Formula, Symmetry, Case, Functional, Result, lab value
SiGe₃O₈, Immm, under 3 GPa, PBEsol, volume 8.9 Å³/atom, -
niobium arsenide NbAs₂, C2/m, -, PBE, volume 18.4 Å³/atom, "volume 18.01 Å³/atom (295 K, diffraction)"
AsI₃, R3̄, -, r²SCAN+D3(BJ), theoretical lowest direct band-gap energy E_dir 2.434 eV, -
TlPbI3, Pm-3m, -, PET-MAD-S 1.6 (machine-learned potential), formation energy from the elements -0.76 eV per atom, -
orthorhombic perovskite ScAlO₃, -, (001) in-plane biaxial strain of -2.4%, PBE, total (electronic + ionic) dielectric constant 19.8, -
tungsten molybdenum sulfide WMo₃S₈, -, two-dimensional crystal, HSE06@PBE, theoretical lowest direct band-gap energy E_dir 2.216 eV, -
scandium nickel antimonide ScNiSb, F4̄3m, keeping the HoNiSb lattice, PBE, net magnetization 0.00 μB per atom, -
tantalum sulfide Ta₂S₅, I4/mmm, -, MACE-MPA-0 (machine-learned potential), compression modulus 62 GPa, -
purple gold (AuAl₂), -, -0.8% uniaxial strain parallel to [001], EAM (force field), volume 19.9 Å³/atom, unstrained AuAl2 (Fm-3m): volume 18.00 Å³/atom (diffraction)
CaCl2-type CaBr2, Pnnm, +1.2% biaxial strain in the (100) plane, vdW-DF-cx, electron effective mass 0.80 mₑ, -
TiCo₆Ge₄Si₂, P6̄m2, -, r2SCAN, formation energy from the elements -0.28 eV per atom, -
TlGaSeTe, P4mm, under 8 GPa, PET-OMAD-S (machine-learned potential), volume 21.6 Å³/atom, -
BP, P6̄m2, (0001) in-plane biaxial strain of -2%, LDA, E(ε) − E(0) 22.86 meV atom⁻¹; mean in-plane stress (negative in compression) -12.24 GPa, -
Li₃PS₄, I4̄2m, "ε = +2% along [110], all other strain components zero", PET-OMat-S (machine-learned potential), E(ε) − E(0) 1.188 meV atom⁻¹; uniaxial stress (tension positive) 0.944 GPa, -
Mg-Sc-Cd-Al compound MgSc₄CdAl₂, R3̄m, (101̄0) in-plane biaxial strain of -3%, LDA, electronic DOS in a window of about ±0.2 eV centered on the Fermi energy 0.735 states/eV per atom; E(ε) − E(0) 20.18 meV atom⁻¹; mean in-plane stress (negative in compression) -5.432 GPa, -
1T-HfSe₂, -, -, PBE+rVV10L, lowest optical phonon frequency at Γ (imaginary shown as negative) 92.48 cm^-1, -